[DFT-r2SCAN] SbIn in C2/m (remark: without LO-TO splitting): maximum zone-center phonon frequency (no LO-TO splitting) = 77 cm⁻¹ [measured: SbIn (F-43m): highest zone-centre phonon 184.8 cm⁻¹]
[PBEsol+U] Hg3Mg3S5Se in P3m1: cell volume per atom = 24.6 A^3/atom
[PET-OMat-S (machine-learned potential)] GaAlP2 in R3m: minimum optical phonon frequency ω_min at the Γ point (imaginary modes negative) = 92.42 cm⁻¹
[DFT (LDA)] Sn2PtS5Se in P3m1, +0.5% uniaxial strain along [0001]: me* = 0.35 m_0
[DFT (LDA)] TiRuWN3 in Pm: density of states within about 0.4 eV of the Fermi energy = 0.441 states/eV per atom
[LAK] Al3VN in Pm-3m, fixed VFe3N cell: net spin moment = 0.20 μB per atom
[MACE-MPA-0 (machine-learned potential)] CaBaF4 in P4/mmm: cell volume per atom = 17.3 A^3/atom
[DFT (LDA)] Pb2GeSe3 in P-3m1: compression modulus = 62 GPa
[rSCAN] B6N5P in R32, under 4 GPa pressure: calculated band gap = 2.00 eV
[DFT-PBEsol] TiHfC2O8 in I-4m2, under 1.5 GPa pressure: calculated band gap = 2.29 eV
[GLLB-SC] α-caesium antimony chloride in P321: harmonic average of the effective mass of holes over crystal directions = 1.003 m_0
[CHGNet 0.3.0 (machine-learned potential)] fluorite-type SiO2 in Fm-3m: cell volume per atom = 8.4 A^3/atom [measured: SiO2 (P3221): volume 12.55 Å³/atom (diffraction)]
[DFT-PBEsol] Sn2SrCaO6 in Amm2: D_calc = 5.737 g/cm³, mean nearest-neighbour distance = 2.124 Å, a-axis length = 8.087 Å, cell length b = 5.712 Å, lattice parameter c = 5.779 Å, ⟨dNN⟩ (Sn site, 6-fold coordination) = 2.032 Å
[SevenNet-l3i5 (machine-learned potential)] Al2GaInO6 in Cm: E_form = -2.31 eV/atom
[r²SCAN+rVV10] Ga2SeS in P-6m2, under 2 GPa pressure: calculated band gap = 1.44 eV
[PET-OMat-S (machine-learned potential)] L12 Ni3Pt in Pm-3m: shear modulus (VRH average) = 89.00 GPa, Young's modulus (Voigt–Reuss–Hill average) = 233.5 GPa, single-crystal elastic constant C11 = 284.3 GPa, single-crystal elastic constant C12 = 168.1 GPa, single-crystal elastic constant C44 = 118.5 GPa, isotropic Poisson ratio (VRH) = 0.312
[DFT-PBEsol] Al3In2P5 in Imm2, +1% isotropic strain within the (100) plane (remark: without LO-TO splitting): maximum zone-center phonon frequency (no LO-TO splitting) = 429 cm⁻¹
[DFT-PBE] Ta in Im-3m: cell volume per atom = 18.3 A^3/atom [measured: volume 18.06 Å³/atom (diffraction)]
[B3LYP] Zn2Hg2SeSTe2 in P3m1: calculated band gap = 0.91 eV
[DFT-PBEsol] Pb2Cs2Cl3Br3 in P-4m2: me* = 0.25 m_0
[DFT-PBEsol] iridium(IV) oxide (IrO2) in P4_2/mnm: density of states within about 0.2 eV of the Fermi energy = 0.483 states/eV per atom
[MACE-MPA-0+D3(BJ) (machine-learned potential)] Pb2RbCsCl6 in P4/mmm: minimum optical phonon frequency ω_min at the Γ point (imaginary modes negative) = -26.51 cm⁻¹
[rev-vdW-DF2] FeSe in P4/nmm, +1.5% uniaxial strain along [110] (remark: doubtful): cell volume per atom = 18.3 A^3/atom [measured: unstrained FeSe (P4/nmm): volume 19.68 Å³/atom (293 K, diffraction)]
[SevenNet-0 (machine-learned potential)] IrAl5Cu in P-6m2: single-crystal elastic constant C44 = 25.97 GPa, isotropic Poisson ratio (VRH) = 0.384, isotropic aggregate VP = 5.086 km/s, transverse sound velocity vt of the polycrystalline aggregate = 2.210 km/s, θD from the mean sound velocity = 300.4 K